r2SCAN+SOC predicts that a (001)-oriented surface of orthorhombic TiIn (space group Pmma, orthorhombic) (film thickness 10.2 Å) has a surface energy of 1.20 J/m².
rSCAN predicts that a (001)-oriented surface of orthorhombic CaMgS₂ (space group Cmcm, orthorhombic) (film thickness 16.4 Å) (remark: doubtful: it includes the strain energy of another functional's geometry) has a surface energy of 0.35 J/m².
HSE06 gives a (110)-oriented surface of tetragonal Y₃Au₂Zn (space group P4/mmm, tetragonal) (film thickness 7.5 Å) (remark: doubtful: it includes the strain energy of another functional's geometry) a surface energy of 1.11 J/m².
SG4 predicts that a (11-20)-oriented surface of rhombohedral LuLaO₂ (space group R-3m, rhombohedral) (film thickness 10.1 Å) (remark: doubtful: it includes the strain energy of another functional's geometry) has a surface energy of 1.49 J/m².
HISS predicts that a (11-20)-oriented surface of rhombohedral InAl₄As₄Sb (space group R3m, rhombohedral) (film thickness 6.2 Å) (remark: doubtful: it includes the strain energy of another functional's geometry) has a surface energy of 0.79 J/m².
SCAN gives the (10-10) surface of BaZrNb2O8 (space group P-3m1) (5.1 Å film) (remark: doubtful: it includes the strain energy of another functional's geometry) a surface energy of 1.81 J/m².
HSE06 gives a (110)-oriented surface of tetragonal Ga₂SnTe (space group I-42d, tetragonal) (film thickness 6.5 Å) (remark: doubtful: it includes the strain energy of another functional's geometry) a surface energy of 0.48 J/m².
vdW-DF2 predicts that a (11-20)-oriented surface of rhombohedral RbNaHg₂Br₆ (space group R-3, rhombohedral) (film thickness 14.2 Å) (remark: doubtful: it includes the strain energy of another functional's geometry) has a surface energy of 0.09 J/m².
CHGNet 0.3.0 (machine-learned potential) predicts that a (100)-oriented surface of orthorhombic MnCo (space group Pmma, orthorhombic) (film thickness 7.8 Å) has a surface energy of 1.32 J/m².
LDA predicts that a (110)-oriented surface of monoclinic Pd₈AgGa₂ (space group C2/m, monoclinic) (film thickness 11.4 Å) (remark: doubtful: it includes the strain energy of another functional's geometry) has a surface energy of 2.03 J/m².
HSE06 predicts that a (10-10)-oriented surface of hexagonal Ti₃Ni₃GeSi₂ (space group P-62m, hexagonal) (film thickness 21.0 Å) (remark: doubtful: it includes the strain energy of another functional's geometry) has a surface energy of 2.82 J/m².
LDA gives the (11-20) surface of Mg4IrPdIn2 (space group P-6m2) (6.9 Å film) (remark: doubtful: it includes the strain energy of another functional's geometry) a surface energy of 1.27 J/m².
PET-OMat-S (machine-learned potential) predicts that a (010)-oriented surface of orthorhombic Y₇Pd₂S₂ (space group Imm2, orthorhombic) (film thickness 14.9 Å) has a surface energy of 1.17 J/m².
PET-MAD-S 1.6 (machine-learned potential) predicts that a (100)-oriented surface of tetragonal Ag₄Zn₃ (space group I4/mmm, tetragonal) (film thickness 7.6 Å) has a surface energy of 1.04 J/m².
r2SCAN+D3(BJ) predicts that a (101)-oriented surface of tetragonal CaCu₄Zn₄ (space group I4/m, tetragonal) (film thickness 11.4 Å) has a surface energy of 1.56 J/m².
LDA predicts that the (110) surface of ScSeS (space group C2/m) (14.5 Å film) (remark: doubtful: it includes the strain energy of another functional's geometry) has a surface energy of 0.91 J/m².
r2SCAN+SOC predicts that a (101)-oriented surface of tetragonal YSc₄Pd₅ (space group P4/mmm, tetragonal) (film thickness 13.0 Å) (remark: doubtful: it includes the strain energy of another functional's geometry) has a surface energy of 1.59 J/m².
HISS gives a (100)-oriented surface of monoclinic Mo₅Ag (space group C2/m, monoclinic) (film thickness 7.7 Å) (remark: doubtful: it includes the strain energy of another functional's geometry) a surface energy of 2.92 J/m².
Experimentally, Pt (Fm-3m) has a mean surface energy of 2.49 J/m² (by extrapolating the liquid's surface tension to 0 K). SevenNet-l3i5 (machine-learned potential) predicts that a (111)-oriented surface of Pt (film thickness 9.0 Å) has a surface energy of 1.31 J/m².
HISS gives a (100)-oriented surface of orthorhombic NbRh₅ (space group Cmmm, orthorhombic) (film thickness 5.7 Å) (remark: doubtful: it includes the strain energy of another functional's geometry) a surface energy of 3.07 J/m².
r2SCAN+SOC gives the (100) surface of SrIr2Ge2 (space group I4/mmm) (8.4 Å film) a surface energy of 1.38 J/m².
WC predicts that a (11-20)-oriented surface of rhombohedral RbScS₂ (space group R-3m, rhombohedral) (film thickness 9.5 Å) has a surface energy of 0.63 J/m².
PET-OMAD-S (machine-learned potential) gives a (0001)-oriented surface of D019 MoIr₃ (film thickness 4.4 Å) a surface energy of 2.56 J/m².
In experiments on Cu0.4Au0.6 (alloy), the mean surface energy is 0.91 J/m² (1123 K). PBEsol predicts that the (001) surface of Au3Cu2 (space group C2/m) (4.5 Å film) has a surface energy of 1.41 J/m².
vdW-DF-cx predicts that a (100)-oriented surface of tetragonal TiSiSb (space group P4/nmm, tetragonal) (film thickness 7.2 Å) (remark: doubtful: it includes the strain energy of another functional's geometry) has a surface energy of 1.73 J/m².
vdW-DF3-opt1 gives a (010)-oriented surface of monoclinic Sc₃SbSe₂ (space group C2/c, monoclinic) (film thickness 17.6 Å) (remark: doubtful: it includes the strain energy of another functional's geometry) a surface energy of 1.04 J/m².
PBEsol predicts that a (11-20)-oriented surface of hexagonal Mg₂NiSi (space group P6₃/mmc, hexagonal) (film thickness 10.2 Å) has a surface energy of 1.19 J/m².
PBEsol predicts that a (10-10)-oriented surface of hexagonal WCo₅ (space group P-62m, hexagonal) (film thickness 15.1 Å) has a surface energy of 3.31 J/m².
r²SCAN predicts that a (100)-oriented surface of monoclinic Pb₄SnSe₅ (space group C2/m, monoclinic) (film thickness 6.2 Å) has a surface energy of 0.44 J/m².
r²SCAN gives a (10-10)-oriented surface of hexagonal Zr₃PdAu₂Zn₃ (space group P-62m, hexagonal) (film thickness 6.4 Å) (remark: doubtful: it includes the strain energy of another functional's geometry) a surface energy of 1.88 J/m².
r2SCAN+rVV10 gives the (10-10) surface of IrRh2NiAl4 (space group R-3m) (4.8 Å film) (remark: doubtful: it includes the strain energy of another functional's geometry) a surface energy of 2.45 J/m².
AM05 gives a (11-20)-oriented surface of hexagonal WMo₃Ru₄ (space group P-6m2, hexagonal) (film thickness 5.5 Å) (remark: doubtful: it includes the strain energy of another functional's geometry) a surface energy of 3.19 J/m².